According to PET-OMAD-S (machine-learned potential), tetragonal ordered In0.75Ga0.25P (P-4m2) (remark: without LO-TO splitting) has a highest optical phonon frequency at Γ of 337 1/cm. At the GFN1-xTB (tight binding) level, zinc-blende Si0.5Ge0.5 (F-43m) (-2.4% biaxial strain in (001), no Poisson relaxation) (remark: without LO-TO splitting) shows a highest optical phonon frequency at Γ of 365 1/cm. In experiments on Si0.5Ge0.5 (diamond-type random alloy, Fd-3m), the highest zone-centre phonon is 490 cm⁻¹ (film, 300 K, Raman scattering). At the PBEsol level, Cu3Au-type Pt3Sn (remark: without LO-TO splitting) shows a highest optical phonon frequency at Γ of 176 1/cm. At the PBEsol level, ZrNbC (R3m) (remark: without LO-TO splitting) shows a highest optical phonon frequency at Γ of 624 1/cm. At the PBEsol level, cubic Li2RhAl (F-43m) (remark: without LO-TO splitting) shows a highest optical phonon frequency at Γ of 453 1/cm. At the PBEsol level, calcite (CaCO3) (under biaxial strain of -0.8% in the (0001) plane) (remark: without LO-TO splitting) shows a highest optical phonon frequency at Γ of 1435 1/cm. As measured, CaCO3 (calcite, R-3c) has a highest zone-centre phonon of 1440 cm⁻¹ (powder, film, micro-Raman). According to PBE+D3(BJ), CdCl2-type CdBr2 (R-3m) (1 GPa) (remark: without LO-TO splitting) has a highest optical phonon frequency at Γ of 162 1/cm. According to LDA, Heusler ScPd2Al (remark: without LO-TO splitting) has a highest optical phonon frequency at Γ of 277 1/cm. According to r2SCAN, TaCo2Ag (P4/mmm) (remark: without LO-TO splitting) has a highest optical phonon frequency at Γ of 264 1/cm. At the EAM (force field) level, CsCl-type TaMo (remark: without LO-TO splitting) shows a highest optical phonon frequency at Γ of 174 1/cm. According to PET-MAD-S 1.6 (machine-learned potential), Zr2VCN2 (P3m1) (remark: without LO-TO splitting) has a highest optical phonon frequency at Γ of 627 1/cm. According to PET-OMat-S (machine-learned potential), trigonal AuAg2In (P3m1) (remark: doubtful: it relaxed to a cell whose proportions differ from the given one's by over 8%; without LO-TO splitting) has a highest optical phonon frequency at Γ of 154 1/cm. According to r2SCAN, Nb3CN2 (I4/mmm) (remark: without LO-TO splitting) has a highest optical phonon frequency at Γ of 660 1/cm. According to WC, cubic AgCd (Pm-3m) (1.5 GPa) (remark: without LO-TO splitting) has a highest optical phonon frequency at Γ of 143 1/cm. According to PBE, hexagonal LaScO3 (P-6m2) (remark: without LO-TO splitting) has a highest optical phonon frequency at Γ of 633 1/cm. At the PET-OMAD-S (machine-learned potential) level, delafossite CuAlO2 (R-3m) (+1% biaxial strain in (0001), no Poisson relaxation) (remark: without LO-TO splitting) shows a highest optical phonon frequency at Γ of 734 1/cm. In experiments on unstrained CuAlO2 (delafossite 3R, R-3m), the highest zone-centre phonon is 773 cm⁻¹ (powder, 300 K, Raman spectroscopy).